Computed values

Formula	Space group	Case	lab value	Functional	Remark	Result
MnZn4Zr	#216	(100) surface plane	-	DFT (r2SCAN)	-	γ_surf 1.38 J m-2
As2Se3	C2/m	-	As2Se3 (amorphous): optical gap 1.8 eV (bulk glass); As2Se3 (phase not stated): smallest direct gap 2.0 eV (single crystal, 300 K, optical absorption)	hybrid DFT (HSE06)	-	theoretical E_g (direct) 1.14 eV; bandgap calculated with spin–orbit coupling (SOC) 1.03 eV
BaPbSe2	#15	substitutional K impurity at the Ba site (K_Ba)	-	the study of a defect (r²SCAN, against HSE06's band edges, with one trapped carrier's self-interaction removed)	-	defect formation energy E_f (E_F at midgap, most favorable chemical potentials) -0.36 eV
Be2N2Zn	#164	-	-	DFT (r2SCAN)	-	shear modulus G 91 GPa; Young's modulus of elasticity 238 GPa
CaMgMo2O8	#12	-	-	an estimate of Ce³⁺'s light (r²SCAN+U ΔSCF and a learned potential's force constants)	-	predicted Stokes shift ΔS of the Ce³⁺ activator 0.93 eV; estimated PL linewidth of each Ce(III) doublet component at T = 300 K 421 meV
Ir3Sn2Y	#183	-	-	DFT (r2SCAN)	-	enthalpy of formation -0.50 eV/atom
GeNaO5Ta	#15	-	volume 12.84 Å³/atom (diffraction)	B3LYP	-	cell volume per atom 13.4 Å³ per atom
Sr3LaTa3O11(O2)	P1	-	-	DFT (r2SCAN)	-	ε(0) 37.6
Mg4N4Zr	#2	(10-1) surface plane	-	DFT (r2SCAN)	-	γ_surf 1.29 J m-2
InAlO2	R-3m	-	-	r²SCANh	-	enthalpy of formation -2.41 eV/atom
As2Cs6Se7	#2	(111) surface plane	-	r²SCAN+rVV10	about 0.8 eV more on a face of like energy	VBM depth below vacuum (semi-local functional) 3.44 eV; electron affinity (semilocal DFT) 2.21 eV
EuHfS3	#62	-	-	hybrid DFT (HSE06)	-	theoretical E_g (direct) 1.22 eV
As4Ni3O8	#114	-	-	r²SCAN+U	-	bulk modulus B_0 100 GPa
Cd3Mg45N32	#146	(02-21) surface plane	-	DFT (r2SCAN)	-	γ_surf 1.20 J m-2
Ag8O27Ru8	#115	-	-	r²SCAN+U	-	shear modulus G 81 GPa; Young's modulus of elasticity 206 GPa
Ta5GeB2	I4/mcm	(114) surface	-	DFT (r2SCAN)	-	γ_surf 2.99 J m-2
RuSb3Zr5	#193	-	-	DFT (r2SCAN)	-	bulk modulus B_0 118 GPa
TaF4	I4/mmm	-	-	hybrid DFT (HSE06)	-	theoretical energy gap 2.23 eV
O7W2	#146	-	-	DFT (r2SCAN)	the magnetic order is undecided	magnetic moment 0.11 Bohr magnetons per atom
Dy3Se6Y	#148	-	-	DFT (r2SCAN)	-	enthalpy of formation -2.15 eV/atom
YPdPt2	P4/mmm	-	-	DFT (LDA)	-	density ρ 14.88 g/cc; formation energy ΔE_cp relative to the most competing phases -3 meV per atom; electronic DOS g(E_F) 0.71 per eV per atom
Na2Li3Fe5O10	Pmmn	-	-	r²SCAN+U+rVV10	-	density ρ 4.37 g/cc
IrSn2	#225	-	-	SCAN	-	enthalpy of formation -0.35 eV/atom
FeMoSn	#216	-	-	DFT (r2SCAN)	-	enthalpy of formation 0.23 eV/atom